Within DFT (r2SCAN), tetragonal barium manganese germanide (Ba$_{3}$MnGe) in P4/nmm is found to have a D$_{calc}$ of 3.99 g/cm3, a cohesive energy of 2.94 eV per atom and a density of states at the Fermi energy of 0.691 per eV per atom.

Within DFT (r2SCAN), cubic gadolinium rhodium boride (GdRh$_{3}$B) in Pm-3m is found to have an average volume per atom of 14.7 Å³ per atom. As measured, GdRh3B (Pm-3m) has a volume of 14.64 Å³/atom (diffraction).

rutile ZnF2 in P42/mnm (no spin) was studied in r2SCAN+U, where its D$_{calc}$ equals 4.96 g/cm3. Experimentally, ZnF2 (P42/mnm) has a density of 5 g/cm³ (298 K).

Within hybrid DFT (HSE06), cubic intermetallic Li$_{3}$La$_{3}$Bi$_{4}$ in I-43d is found to have a calculated direct gap E$_{g}$^dir of 0.58 eV.

rocksalt HfC in Fm-3m was studied in DFT (PBE), where its average volume per atom equals 12.6 Å³ per atom.

Within r2SCAN+U+rVV10, tetragonal rubidium manganese chloride (Rb$_{2}$MnCl$_{5}$) in P4/mmm is found to have a D$_{calc}$ of 2.83 g/cm3 and a formation energy with respect to competing phases of 14 meV atom⁻¹.

CoCr3S6 in R3 was studied in DFT (r2SCAN), where its site magnetic moment (max.) equals 2.72 μB, its magnetisation μ$_{0M}$ equals 0.64 T and its ferromagnetic stabilization energy relative to the lowest competing magnetic order equals 7 meV per magnetic atom.

Within PBE0, Na2C2O4 in P-1 is found to have an average volume per atom of 12.3 Å³ per atom. Experimentally, Na2C2O4 (P21/c) has a volume of 11.92 Å³/atom (295 K, diffraction).

Within r2SCAN+rVV10, NaNi2GeO6 in P1 is found to have a D$_{calc}$ of 4.46 g/cm3, a formation energy with respect to competing phases of 19 meV atom⁻¹ and a cohesive energy of 4.67 eV per atom.

trigonal cesium sodium beryllium fluoride (Cs$_{3}$NaBe$_{2}$F$_{8}$) in P-3m1 was studied in DFT (r2SCAN), where its D$_{calc}$ equals 4.10 g/cm3, its formation energy with respect to competing phases equals 5 meV atom⁻¹ and its cohesive energy equals 4.56 eV per atom.

Within hybrid DFT (HSE06), monoclinic lead mercury bromide (Pb$_{3}$HgBr$_{6}$) in P2$_{1}$/m is found to have a calculated direct gap E$_{g}$^dir of 2.42 eV.

triclinic InPO$_{4}$·H$_{2}$O in P-1 was studied in DFT (PBE), where its average volume per atom equals 10.8 Å³ per atom. In experiments on it, the volume is 10.28 Å³/atom (diffraction).